Li₅HF₄ in No. 166, +4.5% (0001) biaxial strain / DD-RSH-CAM (remark: doubtful: the k-mesh, or the interpolation on it, may be too coarse) / calculated bandgap 9.0 eV
Fe4CoMn3 in P4/mmm / DFT (PBEsol) (remark: doubtful) / atomic volume 10 Å3/atom
Cs₃NbO₄ in No. 44 / DFT (PBEsol) / average electron effective mass 0.53 m_0
CoPd in No. 166, P = 3 GPa / r2SCAN meta-GGA / magnetic moment 1.1 μB/atom [lab value: CoPd (alloy, Fm-3m) at ambient pressure: saturation moment per atom = 1.165 μB (magnetic induction)]
C₆H₇NO₃ in No. 11, P = 6 GPa / rVV10 / lowest zone-centre optic mode frequency (negative when imaginary) -93.16 1/cm
CrCdO₆I in No. 163, in the ferromagnetic phase / HSE06 hybrid DFT / maximum atom-resolved spin moment 2.841 μ_B
Ag₃HfF₇ in No. 160 / DFT-LDA / calculated bandgap 1.2 eV
LiAuF₂ in No. 166 / mBEEF / formation energy from the elements -2.0 eV atom⁻¹
C₃HClTe₃ in No. 14, P = 6 GPa / r2SCAN+D3(BJ) (remark: doubtful) / hole effective mass (harmonic mean over directions) 1.397 m_0
SrPtAg₄ in No. 187 / DFT (PBEsol) / ρ 9.839 g/cc / mean nearest-neighbour distance 2.838 Å / a-axis length 5.539 Å / unit cell dimension c 4.536 Å / first-shell ⟨d⟩ at the Ag site 2.773 Å
Sb₂InSe₄Cl in No. 12 / PET-OMat-S (machine-learned potential) (remark: doubtful: it relaxed to a cell whose proportions differ from the given one's by over 8%) / bulk elastic modulus 24 GPa
Ta₂SnO₆ in No. 12, ε_biax = -2.4% in the (001) plane, all other strains zero / r2SCAN meta-GGA / calculated bandgap 2.2 eV
MoNi₂Ag in No. 123 / PET-OMat-S (machine-learned potential) / formation energy from the elements 0.1 eV atom⁻¹
Ru₉Ni in No. 187 / WC (remark: doubtful: it includes the strain energy of another functional's geometry) / formation energy from the elements 0.0 eV atom⁻¹
Ba₂SBr₂ in No. 166, cell parameters taken from Pb₂SBr₂ / DD-RSH-CAM / calculated direct band gap 4.872 eV
MoCr₂C in No. 63, -1.5% strain applied along the [100] axis / PET-OMat-S (machine-learned potential) / atomic volume 11 Å3/atom
MgB₄ in No. 62, +3.6% (001) biaxial strain / mBJ / hole effective mass (harmonic mean over directions) 0.164 m_0
LaTiNi₂Ge₂ in No. 164, +1% (0001) biaxial strain / r2SCAN meta-GGA / a-axis length 4.150 Å / unit cell dimension c 7.054 Å / ρ 7.094 g/cc / mean nearest-neighbour distance 2.582 Å / shortest Ge–X distance (X in the first shell) 2.422 Å / largest Ge–ligand distance in the first coordination shell 2.798 Å
Zr₃TiO₈ in No. 215, -1.2% (001) biaxial strain / HSE06+BSE / binding energy of the first direct exciton 0.591 eV / lowest bright exciton energy 4.692 eV / RI at 589 nm (incl. excitons) 2.356
tetragonal beta-Bi₂O₃, +1% axial strain along [110] at fixed cross-section / WC / calculated bandgap 1.7 eV [lab value: unstrained Bi2O3 (β, tetragonal, P-421c): band gap = 2.58 eV]
PtNb₂Se₆ in No. 12, P = 3 GPa / r2SCAN+D3(BJ) / DOS within ~0.2 eV of EF 0.176 states/eV per atom
MnCo2Ga3 in P4/mmm, at 12 GPa / rSCAN / DOS within ~0.2 eV of EF 0.331 states/eV per atom / spin polarisation in the vicinity of the Fermi level -0.64 % / maximum atom-resolved spin moment 2.557 μ_B
Co₃Ni₃Sn₂ in No. 6 / MACE-MPA-0 (machine-learned potential) / lowest zone-centre optic mode frequency (negative when imaginary) 83.24 1/cm
ZnSc₂SnO₆ in No. 146 / HSE06 hybrid DFT / ρ 5.272 g/cc / mean nearest-neighbour distance 2.037 Å / a-axis length 5.312 Å / unit cell dimension c 14.31 Å / average Sc-site bond length (6 nearest neighbors) 2.128 Å